Calculated properties

- Pt$_{3}$Cu$_{4}$ in I4/mmm, (1 0 0) face, film 4.1 angstroms in thickness: PBEsol near-Fermi-level density of states (DOS, window half-width ≈ 0.2 eV) 0.880 states/eV per atom
- In$_{4}$SbTe$_{3}$ in I4/mmm, (1 0 0) face, film 9.2 angstroms in thickness: HSE06 (remark: doubtful) near-Fermi-level density of states (DOS, window half-width ≈ 0.2 eV) 0.318 states/eV per atom
- Mg$_{2}$Ga in P$\bar{6}$2m, (10$\bar{1}$0) face, film 6.7 angstroms in thickness: r2SCAN (remark: doubtful) near-Fermi-level density of states (DOS, window half-width ≈ 0.2 eV) 0.269 states/eV per atom
- MgHf$_{2}$C in R3m, (11$\bar{2}$0) face, film 9.8 angstroms in thickness: HSE06 near-Fermi-level density of states (DOS, window half-width ≈ 0.2 eV) 0.516 states/eV per atom
- TiCo$_{2}$Sn in P4/mmm: LDA near-Fermi-level density of states (DOS, window half-width ≈ 0.2 eV) 0.988 states/eV per atom, average Fermi velocity 1.945 10⁵ m/s, spin polarization near E$_{F}$ -13.59 %, max. atomic spin moment m$_{s}$ 0.521 μ_B [experiment: TiCo2Sn (Fm-3m): ordered moment = 1.03 μB (for Co, Moment per Co)]
- TiTa$_{2}$Ru$_{4}$Al in P4/mmm, (1 1 0) face, film 6.6 angstroms in thickness: HSEsol near-Fermi-level density of states (DOS, window half-width ≈ 0.2 eV) 0.486 states/eV per atom
- CrTi$_{2}$Te$_{4}$ in C2/m, (1 1 0) face, film 7.2 angstroms in thickness: r2SCAN near-Fermi-level density of states (DOS, window half-width ≈ 0.2 eV) 0.423 states/eV per atom, spin polarization near E$_{F}$ 95.89 %, max. atomic spin moment m$_{s}$ 3.751 μ_B
- CaMg$_{5}$Pt$_{6}$ in Cmmm, (0 1 0) face, film 19.1 angstroms in thickness: HSE03 near-Fermi-level density of states (DOS, window half-width ≈ 0.2 eV) 0.263 states/eV per atom
- TaPt2 in Immm, (010) surface, 9.8 Å film: BLYP near-Fermi-level density of states (DOS, window half-width ≈ 0.2 eV) 0.801 states/eV per atom
- SrCu$_{2}$Si$_{2}$ in I4/mmm, (1 0 0) face, film 4.1 angstroms in thickness: PBEsol near-Fermi-level density of states (DOS, window half-width ≈ 0.2 eV) 0.613 states/eV per atom
- Ni$_{2}$CuAl$_{3}$ in P4/mmm, (1 1 0) face, film 8.2 angstroms in thickness: LDA (remark: doubtful) near-Fermi-level density of states (DOS, window half-width ≈ 0.2 eV) 0.381 states/eV per atom
- MgRhZn, (001) film, ca. 14 Å thick, in the ordered crystal's own setting: rev-vdW-DF2 near-Fermi-level density of states (DOS, window half-width ≈ 0.2 eV) 0.475 states/eV per atom
- Ta2WMn in Pmma, (001) surface, 8.8 Å film: r²SCAN+rVV10 near-Fermi-level density of states (DOS, window half-width ≈ 0.2 eV) 0.690 states/eV per atom
- IrSn4 in P4/nbm, (100) surface, 9.5 Å film: TASK (remark: doubtful) near-Fermi-level density of states (DOS, window half-width ≈ 0.2 eV) 0.548 states/eV per atom
- Mn$_{2}$ZnC in R3m, (11$\bar{2}$0) face, film 8.4 angstroms in thickness: HSE06 near-Fermi-level density of states (DOS, window half-width ≈ 0.2 eV) 0.229 states/eV per atom, spin polarization near E$_{F}$ 9.40 %, max. atomic spin moment m$_{s}$ 3.267 μ_B
- Zr$_{2}$TaGe$_{6}$ in C222, (0 0 1) face, film 13.9 angstroms in thickness: r2SCAN near-Fermi-level density of states (DOS, window half-width ≈ 0.2 eV) 0.452 states/eV per atom
- Pt4Cu3 in I4/mmm: HISS near-Fermi-level density of states (DOS, window half-width ≈ 0.2 eV) 0.408 states/eV per atom
- PdCo$_{3}$SiGe$_{3}$ in Cm, (0 1 0) face, film 7.1 angstroms in thickness: PBEsol near-Fermi-level density of states (DOS, window half-width ≈ 0.2 eV) 0.692 states/eV per atom
- MgLaPdAg in R3m, (11$\bar{2}$0) face, film 9.3 angstroms in thickness: r²SCAN+rVV10 near-Fermi-level density of states (DOS, window half-width ≈ 0.2 eV) 0.603 states/eV per atom
- Ni$_{5}$In$_{3}$Sn$_{2}$ in Cmcm, (1 1 0) face, film 7.9 angstroms in thickness: r²SCAN+rVV10 near-Fermi-level density of states (DOS, window half-width ≈ 0.2 eV) 0.560 states/eV per atom
- Ti$_{4}$MnSe$_{8}$ in F$\bar{4}$3m, (0 0 1) face, film 5.2 angstroms in thickness: r2SCAN near-Fermi-level density of states (DOS, window half-width ≈ 0.2 eV) 0.626 states/eV per atom, spin polarization near E$_{F}$ 97.90 %, max. atomic spin moment m$_{s}$ 4.406 μ_B
- LaCu2P2 in I4/mmm, (100) surface, 11.6 Å film: HSE06 near-Fermi-level density of states (DOS, window half-width ≈ 0.2 eV) 0.195 states/eV per atom
- PtAg$_{3}$ in I4/mmm, (1 0 0) face, film 4.0 angstroms in thickness: vdW-DF3-opt1 near-Fermi-level density of states (DOS, window half-width ≈ 0.2 eV) 0.436 states/eV per atom
- Y$_{3}$Ni$_{2}$CuAl$_{3}$ in P$\bar{6}$2m, (10$\bar{1}$0) face, film 18.1 angstroms in thickness: HSE06 near-Fermi-level density of states (DOS, window half-width ≈ 0.2 eV) 0.564 states/eV per atom